* β-copper pyroarsenate: r²SCAN (remark: not the ground state) largest local magnetic moment (spin contribution) 0.709 μB
* HfNi12Ga3 in P4/mmm: LDA largest local magnetic moment (spin contribution) 0.000 μB
* wolframite nickel tungstate, ferromagnetic: LDA+U largest local magnetic moment (spin contribution) 1.756 μB [experiment: NiWO4 (P2/c): ordered moment 2.25 μB (single crystal, for Ni, single-crystal neutron diffraction)]
* monoclinic Sr3MnRhO6 in C2/c: r²SCAN largest local magnetic moment (spin contribution) 3.780 μB
* orthorhombic V5Pd9As7 in Amm2: PBE largest local magnetic moment (spin contribution) 1.670 μB
* CdI2-type cobalt bromide: HSE06 largest local magnetic moment (spin contribution) 2.643 μB [experiment: ordered moment 2.8 μB (hexagonal, for Co, neutron diffraction)]
* hexagonal manganese telluride (MnTe) in P63/mmc, +1% uniaxial strain parallel to [11-20]: PBEsol (remark: not the ground state) largest local magnetic moment (spin contribution) 3.505 μB, strain energy 0.374 meV atom⁻¹, uniaxial stress (tension positive) 0.599 GPa [experiment: MnTe (P63/mmc): ordered moment 4.62 μB (for Mn, at 2 K, by neutron diffraction, on a single crystal)]
* monoclinic MnSb2S4, +0.75% (001) biaxial strain: rev-vdW-DF2 largest local magnetic moment (spin contribution) 4.199 μB, strain energy 0.629 meV atom⁻¹, avg. in-plane stress (+ = tension) 0.638 GPa
* tetragonal BaMnSb2 in I4/mmm, +2.4% (100) biaxial strain: LDA largest local magnetic moment (spin contribution) 3.867 μB [experiment: BaMnSb2 (I4/mmm): ordered moment 3.95 μB (for Mn, at 4 K, by neutron diffraction, on a single crystal)]
* tetragonal Co4SiP8 in I41/a: PBE largest local magnetic moment (spin contribution) 0.000 μB
* monoclinic Li2MnO3, under an applied pressure of 12 GPa: LDA+U largest local magnetic moment (spin contribution) 2.838 μB [experiment: Li2MnO3 (C2/m) at ambient pressure: ordered moment 2.345 μB (for Mn, 6 K, neutron powder diffraction)]
* VCrCl6, ultrathin sheet, biaxial strain ε∥ = +0.75%: PBEsol largest local magnetic moment (spin contribution) 2.867 μB, strain energy 0.364 meV atom⁻¹, mean normal membrane stress (tension positive) 0.316 N/m
* trigonal CsVMo2O8 in P-3m1, under an applied pressure of 8 GPa: r²SCAN largest local magnetic moment (spin contribution) 1.516 μB
* Na2NiO2 in I4/mmm: PBE (remark: not the ground state) largest local magnetic moment (spin contribution) 1.215 μB
* Ag3Ti3CrO8 in R-3m: r²SCAN largest local magnetic moment (spin contribution) 2.830 μB
* orthorhombic VTa2NbSe8 in Pmmm: PBEsol (remark: doubtful) largest local magnetic moment (spin contribution) 0.913 μB